formula  symmetry  case  functional  remark  result  experimental value
HfTa2C3  P-3m1  -  GGA-PBEsol  -  K0 312 GPa  -
orthorhombic bismuth orthovanadate  -  -  r2SCAN+rVV10  -  calculated band gap 2.7 eV  -
potassium metatitanate  Pnma  -  r²SCAN  -  clamped-ion permittivity ε∞ computed with the r2SCAN functional 2.86  -
ε-dititanium nitride  -  (210) slab  GGA-PBEsol  -  surface formation energy 2.5 J/m^2  -
Ga3Nb5B  P6_3/mcm  -  r²SCAN  -  K0 185 GPa  -
Cs2AgSbCl6 double perovskite  Fm-3m  (100) surface  r2SCAN+rVV10  -  surface formation energy 0.3 J/m^2  -
HgMg2Se3  Cmc2_1  -  G0W0 with spin-orbit coupling  -  calculated band gap 2.7 eV  -
ZnHf4N2  Cmcm  -  r2SCAN+rVV10  -  formation energy from the elements -1.3 eV atom⁻¹  -
AgSbTe  Pnma  neutral Ag vacancy  r2SCAN+rVV10  -  net magnetic moment of the vacancy supercell relative to the pristine supercell 0.00 μB  -
Ca2PI  R-3m  -  derived from a search for surface states (r2SCAN)  -  fraction of the bulk semilocal band gap retained at the surface 99 %  -
HgSm2O4  C2/m  (100) slab  r²SCAN  -  surface formation energy 0.7 J/m^2  -
scheelite-type lead(II) tungstate  -  -  r²SCAN  -  K0 76 GPa  bulk modulus = 66 GPa (powder, equation of state fitted to measured pressure-volume data)
W2PbTl2O8  R-3m  -  r2SCAN+rVV10  -  density ρ 8.20 g/cm3; energy above the convex hull of competing phases 33 meV per atom; cohesive energy of the solid 5.51 eV atom⁻¹  -
V3SrO8  C2/m  -  r2SCAN+U  -  K0 60 GPa  -
Rb2AgTaS4  Fddd  -  DD-RSH-CAM with spin-orbit coupling  -  calculated difference between the lowest direct and fundamental band gaps (E_dir − Eg) in DD-RSH-CAM 0.00 eV  -
SnAgEr  P6_3mc  -  r²SCAN  -  atomic volume 23 A^3/atom  -
Ti3La4O12  R-3  ion: Cu, by: interstitial, directions: 1  a search for hops corrected in HSE06 (with a learned potential, which alone relaxed some or all structures)  -  HSE06-calculated migration energy Em of Cu_i along the easiest route 1.818 eV  -
Cu2Pt3Sr  P6/mmm  -  r²SCAN  -  calculated band gap 0.0 eV  -
ZnGeTeO6  P312  (0001) slab, alternative termination  r²SCAN  may be polar  surface formation energy 1.8 J/m^2  -
NaCaTa2O6  Cmmm  -  r²SCAN  -  K0 171 GPa  -
Ruddlesden-Popper bilayer calcium ruthenate  -  -  r²SCAN  -  formation energy from the elements -2.3 eV atom⁻¹  -
Pd5Hf  Cmmm  -  r2SCAN+rVV10  -  atomic volume 15 A^3/atom  -
Co6FeMn5  Cmmm  (130) slab  r²SCAN  -  surface formation energy 2.3 J/m^2  -
Sn3Lu  Cmcm  -  r²SCAN  -  atomic volume 26 A^3/atom  -